Computed values

According to SevenNet-l3i5 (machine-learned potential), HgGa2S4 (space group Aem2) has a volume of 23.7 Å³/atom. As measured, HgGa2S4 (I-4) has a volume of 22.21 Å³/atom (diffraction).
According to PET-OMat-S (machine-learned potential), FeNiB (space group Ima2, orthorhombic) has a volume of 8.9 Å³/atom.
At the revTPSS level, rhombohedral bismuth (space group R-3m, rhombohedral) shows a volume of 34.7 Å³/atom. Experiment gives it a volume of 34.99 Å³/atom (4 K, diffraction).
According to MACE-MPA-0 (machine-learned potential), willemite-II silicon nitride (biaxially strained by -1.5% in the (111) plane) has a volume of 9.5 Å³/atom. Measurements on unstrained Si3N4 (P63/m) find a volume of 10.40 Å³/atom (295 K, diffraction).
At the GGA-PBEsol level, zirconium diphosphide (ZrP$_{2}$) (space group Pnma, orthorhombic) ([010] axis strained uniaxially by -1%) shows a volume of 16.2 Å³/atom. In experiments on unstrained ZrP2 (Pnma), the volume is 16.69 Å³/atom (diffraction).
At the rigid-ion Morse (force field) level, ordered Mg$_{0.5}$Zn$_{0.5}$O (space group P3m1, trigonal) (P3m1-type order, 12% pairs of dissimilar atoms) shows a volume of 11.8 Å³/atom.
According to PET-MAD-S 1.6 (machine-learned potential), In$_{2}$YAlN$_{4}$ (space group P3m1, trigonal) has a volume of 14.9 Å³/atom.
According to SevenNet-0 (machine-learned potential), FeCoPt2 (space group Pmmm) has a volume of 13.5 Å³/atom.
According to GFN1-xTB (tight binding), SnSi$_{5}$ (space group P3m1, trigonal) (biaxially strained by +1% in the (0001) plane) has a volume of 23.7 Å³/atom.
At the GGA-PBEsol level, SrLaGaO4 (space group I4mm) (-1.5% biaxial strain in the (100) plane) shows a volume of 12.9 Å³/atom.
According to PET-OMAD-S (machine-learned potential), CaMoS$_{2}$Cl (space group I-4m2, tetragonal) ([100] axis strained uniaxially by +1.5%) has a volume of 23.5 Å³/atom.
According to MACE-MPA-0+D3(BJ) (machine-learned potential), sulvanite-type copper vanadium telluride (space group P-43m, cubic) has a volume of 23.9 Å³/atom.